First-principles data

DFT-r2SCAN gives ordered SrHf0.5Ti0.5O3 in P4/mmm a V/N of 13 Å3/atom.
DFT-PBEsol gives rock-salt InAs a V/N of 23 Å3/atom. In experiments on InAs (F-43m), the volume is 27.79 Å³/atom (diffraction).
DFT-PBEsol predicts that In2Al3AsBi4 in R3m has a V/N of 32 Å3/atom.
DFT-r2SCAN gives W2MoCo3 in Pmm2 (-2.4% equibiaxial strain in (010)) a V/N of 13 Å3/atom.
DFT-PBEsol gives TaFePd4 in Cmmm a V/N of 14 Å3/atom.
DFT-PBEsol predicts that CePtIn2 in Cmcm has a V/N of 22 Å3/atom.
DFT (LDA) gives C10H8N6 in P2_1 a V/N of 10 Å3/atom. In the lab, it shows a volume of 9.85 Å³/atom (296 K, diffraction).
DFT-PBEsol predicts that Ru2NiAl in Fm-3m (+0.5% equibiaxial strain in (001)) has a V/N of 13 Å3/atom.
r2SCAN+D3(BJ) predicts that VF3 in C2/m has a V/N of 13 Å3/atom. Experimentally, VF3 (R-3c) has a volume of 12.95 Å³/atom (diffraction).
DFT-PBEsol predicts that KLaSn2O6 in I-42m (-2% equibiaxial strain in (001)) has a V/N of 13 Å3/atom.
PET-MAD-S 1.6 (machine-learned potential) gives ordered In0.6Al0.4Sb in C2/m a V/N of 26 Å3/atom.
r2SCAN+SOC gives Ni4Au2CuAgPb8 in C2/m (pressurized to 3 GPa) a V/N of 20 Å3/atom.